Q: What does r²SCAN+rVV10 give for cadmium indium telluride (CdIn2Te4) (P-42m, tetragonal)?
A: The average volume per atom is 35.3 Å3/atom.
Measurements on CdIn2Te4 (I-4) find a volume of 34.10 Å³/atom (diffraction).

Q: What does DFT (r2SCAN) give for the Li-Au compound Li7Au2 (P-3m1, trigonal)?
A: The average volume per atom is 15.6 Å3/atom.

Q: What does rev-vdW-DF2 give for BiSeI (P321)?
A: The average volume per atom is 36.3 Å3/atom.
In the lab, BiSeI (Pnma) shows a volume of 32.34 Å³/atom (293 K, diffraction).

Task: estimate the DFT (r2SCAN) result for sodium tin antimonide (NaSn2Sb2) (R-3m, rhombohedral).
Answer: average volume per atom 30.9 Å3/atom

Q: What does DFT (r2SCAN) give for scandium cobalt carbide (Sc3Co2C3) (I4/mmm, tetragonal)?
A: The average volume per atom is 13.1 Å3/atom.

Task: estimate the hybrid DFT (HSE06) result for KSb3O8 (P-3m1, trigonal).
Answer: average volume per atom 16.1 Å3/atom

Q: What does DFT (r2SCAN) give for the Pt-Fe-Al compound Pt2FeAl (P4/mmm, tetragonal)?
A: The average volume per atom is 14.1 Å3/atom.

Q: What does DFT (r2SCAN) give for LaTh3Ru4 (P21/m)?
A: The average volume per atom is 22.5 Å3/atom.

Task: estimate the DFT (r2SCAN) result for titanium tin oxide (TiSnO4) (Pbcn, orthorhombic).
Answer: average volume per atom 11.1 Å3/atom

Q: What does DFT (PBEsol) give for LaZr2N3 (Immm)?
A: The average volume per atom is 14.3 Å3/atom.

Task: estimate the DFT (r2SCAN) result for the La-Ir-Ga compound La2Ir5Ga2 (R-3m, rhombohedral).
Answer: average volume per atom 18.1 Å3/atom

Q: What does r²SCAN+rVV10 give for BaCN2 (R-3m)?
A: The average volume per atom is 20.2 Å3/atom.

Q: What does DFT (r2SCAN) give for AlSbO4 (I41md, tetragonal)?
A: The average volume per atom is 10.2 Å3/atom.

Task: estimate the DFT (r2SCAN) result for platinum titanium oxide (Pt2TiO6) (P42/mnm, tetragonal).
Answer: average volume per atom 10.8 Å3/atom

Task: estimate the r²SCAN+rVV10 result for lithium lanthanum silver telluride (LiLa2AgTe4) (P-4, tetragonal).
Answer: average volume per atom 33.6 Å3/atom

Q: What does DFT (r2SCAN) give for scandium niobium silicide (ScNbSi2) (P21/m, monoclinic)?
A: The average volume per atom is 16.3 Å3/atom.

Q: What does r²SCANh give for Ca23PtSb8(BO3)8 (P3, trigonal)?
A: The average volume per atom is 18.4 Å3/atom.

Task: estimate the r²SCAN+rVV10 result for Cs2HfI4Br2 (P42/mnm, tetragonal).
Answer: average volume per atom 40.6 Å3/atom

Q: What does r²SCAN+rVV10 give for Mg4As2O (I4/mmm, tetragonal)?
A: The average volume per atom is 16.2 Å3/atom.

Task: estimate the DFT (r2SCAN) result for Co2SiB2 (Immm, orthorhombic).
Answer: average volume per atom 9.1 Å3/atom

Task: estimate the DFT (r2SCAN) result for barium nickel platinum silicide (Ba8NiPt7Si8) (R3, rhombohedral).
Answer: average volume per atom 24.5 Å3/atom

Q: What does DFT (r2SCAN) give for Sr3Y2Mo3O6N6 (Ia-3, cubic)?
A: The average volume per atom is 15.3 Å3/atom.

Task: estimate the DFT (r2SCAN) result for cesium lanthanum aluminum nitride (CsLa5Al2N2) (P4/mmm, tetragonal).
Answer: average volume per atom 28.1 Å3/atom

Task: estimate the DFT (r2SCAN) result for the Mn-Ni-Al compound Mn2NiAl (F-43m, cubic).
Answer: average volume per atom 12.9 Å3/atom

Q: What does r²SCAN+rVV10 give for calcium tin arsenide (CaSnAs) (P4/nmm, tetragonal)?
A: The average volume per atom is 26.7 Å3/atom.

Task: estimate the HSE06+D3 result for MoAs2S (P-1, triclinic).
Answer: average volume per atom 18.9 Å3/atom

Task: estimate the DFT (r2SCAN) result for sodium scandium nitride (NaSc6N2) (P-3m1, trigonal).
Answer: average volume per atom 19.5 Å3/atom

Q: What does DFT (r2SCAN) give for Co4Ge3As (Pmn21)?
A: The average volume per atom is 13.0 Å3/atom.

Q: What does r²SCAN+rVV10 give for Ba2NI (R-3m, rhombohedral)?
A: The average volume per atom is 31.3 Å3/atom.

Task: estimate the r²SCAN+U result for Mn4Sb2O9 (P3c1, trigonal).
Answer: average volume per atom 11.7 Å3/atom

Task: estimate the DFT (r2SCAN) result for iron cobalt silicide (FeCo3Si4) (R3, rhombohedral).
Answer: average volume per atom 10.7 Å3/atom

Task: estimate the r²SCAN+rVV10 result for Ge5Te4S (Imm2).
Answer: average volume per atom 25.8 Å3/atom